First-principles data

RuNiAl2 [#123], uniaxially strained by +0.8% along [001] by PBE -> lattice parameter along the a axis 2.997 Å, c 5.766 Å, mass density 6.854 g/cm³, mean nearest-neighbour distance 2.563 Å, shortest bond length from Ru to its first coordination sphere 2.563 Å, distance from Ru to its farthest first-shell neighbor 2.997 Å
Nb2RuCo3 [#194] by SCAN -> net magnetization 0.7 μB/atom
rutile-type nickel(II) fluoride, -2.4% equibiaxial strain in (001) by PET-OMat-S (machine-learned potential) -> volume 11 Å³ per atom; vs experimental value: unstrained NiF2 (P42/mnm): volume = 11.11 Å³/atom (diffraction)
ScCu2AlO4 [P2/m] by PBE -> electron band mass 0.74 m0
Hg3Zn3S5Se [#156], -1% equibiaxial strain in (0001) by MACE-MPA-0+D3(BJ) (machine-learned potential) -> strain energy Es 1.386 meV per atom, mean in-plane stress (negative in compression) -0.979 GPa
ReAu2Cl6 [#148] by optB86b-vdW (remark: not the ground state) -> largest on-site spin moment 2.211 Bohr magnetons
PdCuSnBi [P3m1], on the lattice of AuCuSnBi by WC -> density of states N(E) averaged over approximately EF ± 0.2 eV 0.431 states/eV per atom
Fe2GaSb [#4], -2.4% equibiaxial strain in (001) by PBE -> distance from Sb to its farthest first-shell neighbor 3.092 Å, strain component in the direction normal to (001) 2.326 %